NaHCN2 in Pbcm by DFT-HSE06 => lattice constant a 3.542 Å, lattice constant b 10.38 Å, lattice constant c 6.544 Å; vs expt.: a = 3.531, b = 10.358, c = 6.486 Å (diffraction, on the paper's own axes)
rock-salt TaC in Fm-3m by DFT-PBEsol => lattice constant a 4.444 Å, density 14.60 g/cm³, mean distance to the nearest neighbour 2.222 Å, mean distance from Ta to its 6 nearest neighbours 2.222 Å; vs expt.: a = 4.459 Å (NaCl type), density = 14.48 g/cm³ (theoretical (fully dense))
ordered Sr0.375Ca0.625 in Cmmm, Y_Sr (next to 10 Ca and 2 Sr), 16.7% Y-doped by DFT-r2SCAN => lattice constant a 11.37 Å, lattice constant b 11.51 Å, lattice constant c 5.654 Å, mean distance from the doped site to its 12 nearest neighbours 3.943 Å, change in volume per atom -3.560 %
Mg3Cd4ZnO8 in Pmm2, F_O (next to 5 Cd and 1 Zn), 12.5% F-doped by DFT-r2SCAN => lattice constant a 3.090 Å, lattice constant b 6.236 Å, lattice constant c 9.787 Å, mean distance from the doped site to its 6 nearest neighbours 2.441 Å, change in volume per atom 4.008 %
chalcopyrite AgAlTe2, Fe_Al, 10% Fe-doped by DFT-HSE06 => lattice constant a 6.378 Å, lattice constant c 12.11 Å, mean distance from the doped site to its 4 nearest neighbours 2.616 Å, change in volume per atom -0.122 %
TiMoPt2Al4 in Pmm2 by DFT-r2SCAN => lattice constant a 3.885 Å, lattice constant b 3.986 Å, lattice constant c 7.919 Å, density 8.692 g/cm³, mean distance to the nearest neighbour 2.657 Å, mean distance from Mo to its 12 nearest neighbours 2.753 Å
TaNbMoMn in P4mm by DFT-r2SCAN => lattice constant a 3.139 Å, lattice constant c 6.288 Å, density 11.38 g/cm³, mean distance to the nearest neighbour 2.702 Å, shortest distance between two atoms 2.684 Å
Na2SrO2 in P-3m1, Ba_Sr, 1 of 6 replaced by DFT-r2SCAN => lattice constant a 3.781 Å, lattice constant c 6.193 Å, mean distance from the doped site to its 6 nearest neighbours 2.697 Å, change in volume per atom 1.975 %
ordered AgTe0.5S1.5 in Cc by DFT-HSE06 => lattice constant a 6.845 Å, lattice constant b 11.65 Å, lattice constant c 8.006 Å, density 5.007 g/cm³, mean distance to the nearest neighbour 2.420 Å, β of the conventional cell 114.0 °; vs expt.: a = 6.783, b = 11.567, c = 7.693 Å (single crystal, 300 K, single-crystal X-ray diffraction, on the paper's own axes)
2H-MoSe2 in P6_3/mmc, Li_Mo, 1 of 8 replaced by r2SCAN+rVV10 => lattice constant a 3.331 Å, lattice constant c 13.04 Å, mean distance from the doped site to its 6 nearest neighbours 2.589 Å, change in volume per atom 1.104 %
ordered Sn0.375Ge0.625 in P-43m by DFT-r2SCAN => lattice constant a 6.020 Å
Pb4SnSe4Te in R-3m by DFT-r2SCAN => lattice constant a 4.398 Å, lattice constant c 53.85 Å, density 7.683 g/cm³, mean distance to the nearest neighbour 3.090 Å, shortest distance between two atoms 3.041 Å
U2CrN3 in Immm, S_N (next to 2 Cr), 6.67% S-doped by DFT-PBEsol => lattice constant a 3.266 Å, lattice constant b 3.739 Å, lattice constant c 12.22 Å, mean distance from the doped site to its 2 nearest neighbours 2.055 Å, change in volume per atom 3.111 %
Ti3Si5C8 in Cm, P_Si (site 5 of 5), 1 of 10 replaced by DFT-r2SCAN => lattice constant a 21.06 Å, lattice constant b 3.150 Å, lattice constant c 5.627 Å, mean distance from the doped site to its 4 nearest neighbours 1.813 Å, change in volume per atom -0.561 %
ordered YTe0.25S0.75 in Cmmm by DFT-r2SCAN => lattice constant a 8.158 Å, lattice constant b 11.41 Å, lattice constant c 3.992 Å, density 5.177 g/cm³, mean distance to the nearest neighbour 2.757 Å, mean distance from Te to its 6 nearest neighbours 3.056 Å
Mg2Rh5AlB2 in P4/mbm by DFT-r2SCAN => lattice constant a 9.324 Å, lattice constant c 2.907 Å
Ca2Pt3Cu in R-3m by DFT-r2SCAN => lattice constant a 5.475 Å, lattice constant c 12.49 Å
D024 TiPd3 in P6_3/mmc, Sr_Ti (site 2 of 2), 1 of 12 replaced by DFT-r2SCAN => lattice constant a 5.550 Å, lattice constant c 9.011 Å, mean distance from the doped site to its 12 nearest neighbours 2.891 Å, change in volume per atom 1.830 %
Cd8SSe3Te4 in P3m1, Cl_Se (site 2 of 3), 1 of 9 replaced by DFT-r2SCAN => lattice constant a 4.484 Å, lattice constant c 29.20 Å, mean distance from the doped site to its 4 nearest neighbours 2.834 Å, change in volume per atom 0.864 %
Ga2Al5N7 in R3m, C substituting for N (site 1 of 7), 4.76% C by DFT-r2SCAN => lattice constant a 3.121 Å, lattice constant c 53.70 Å, mean distance from the doped site to its 4 nearest neighbours 1.959 Å, change in volume per atom 0.802 %
CsY2F7 in Cmmm by DFT-HSE06 => lattice constant a 7.016 Å, lattice constant b 11.61 Å, lattice constant c 4.392 Å
Ni7Al3 in C2/m by DFT-r2SCAN => lattice constant a 12.78 Å, lattice constant b 3.641 Å, lattice constant c 4.959 Å
Ti4CoPt3Si4 in Pm by DFT-r2SCAN => lattice constant a 6.291 Å, lattice constant b 3.750 Å, lattice constant c 7.253 Å
ZnIn2TiO6 in R3, N_O (3-fold site), 1 of 24 replaced by DFT-r2SCAN => lattice constant a 5.322 Å, lattice constant c 14.21 Å, mean distance from the doped site to its nearest neighbour 1.988 Å, change in volume per atom 0.569 %